DFT results

crystal	space group	case	method	remark	result	experiment
monoclinic TiCu$_3$O$_4$	P2/m	neutral copper vacancy (site 3 of 3), 32-atom cell	r²SCAN	-	total magnetization of the cell 2.929 Bohr magnetons; largest local spin magnetic moment μ$_{spin}$ 0.732 Bohr magnetons	-
tetragonal Ti$_2$Pt	I4/mmm	silver substituting for platinum, 1 in 9	GGA-PBEsol	-	substitution energy E$_{sub}$ 2.06 eV	-
(110) cubic MgNi$_2$Al surface	Fm-3m	6.2 Å film	mBEEF	doubtful: it includes the strain energy of another functional's geometry	surface energy γ 1.57 J/m²	-
Ta2PdS6	C2/m	Fe substituting for Pd, 1 in 5	MACE-MPA-0 (machine-learned potential)	doubtful: it includes the strain energy of another functional's geometry	substitution energy E$_{sub}$ 0.46 eV	-
LaScO3	P-6m2	-	optB86b-vdW	-	calculated width of the largest electronic gap close to E$_F$ 1.508 eV; calculated highest occupied to lowest unoccupied eigenvalue gap 1.508 eV	LaScO3 (Pnma): band gap = 6.0 eV (onset of optical conductivity)
orthorhombic La$_2$Sc	Immm	-	r²SCAN	-	atomic volume 32.7 A^3/atom	-
(10-10) hexagonal La$_3$RhPt$_2$Sn$_3$ surface	P-62m	6.6 Å film	HSE	-	work function φ 2.76 eV	-
Mn$_2$Ga$_5$	-	slab cut parallel to the (100) plane, about 9 Å thick, with Sn for the outermost Ga	r²SCAN	doubtful	work function φ 4.14 eV	-
(100) tetragonal SrZn$_2$InGa surface	I4mm	6.6 Å film	r²SCAN	-	average nearest-neighbor distance 2.732 Å; slab thickness d between the centres of the outermost atoms 4.934 Å; minimum nearest-neighbour distance 2.504 Å	-
rhombohedral ordered Hg$_{0.5}$Mg$_{0.5}$Te	R3m	-	PET-OMAD-S (machine-learned potential)	-	formation energy from the elements -0.47 eV/atom	-
Zr2ZnAl	-	(010) film, about 8 Å thick (on the ordered crystal's own axes), with Sn for the outermost Al	HSE	-	calculated bandgap 0.00 eV	-
(11-20) beta-USi$_2$ surface	P6/mmm	4.0 Å film	GGA-PBEsol	-	average nearest-neighbor distance 2.546 Å; slab thickness d between the centres of the outermost atoms 2.162 Å; minimum nearest-neighbour distance 2.362 Å	-
cubic CrCu$_7$	Fm-3m	-	LDA	-	average DOS within approximately ±0.4 eV of the Fermi level 0.418 states/eV per atom; near-E$_F$ spin polarization 1.38 %; largest local spin magnetic moment μ$_{spin}$ 3.197 Bohr magnetons	-
(10-10) trigonal Zr$_3$RuRh$_2$ surface	P-3m1	4.0 Å film	LDA	doubtful: it includes the strain energy of another functional's geometry	surface energy γ 2.15 J/m²	-
(110) orthorhombic CaRu$_2$Ga$_3$ surface	Cmcm	6.0 Å film	r²SCAN	-	work function φ 3.84 eV	-
rhombohedral CoNi$_2$Al$_4$	R-3m	gold substituting for nickel, 1 in 8	HSE	-	substitution energy E$_{sub}$ 0.97 eV	-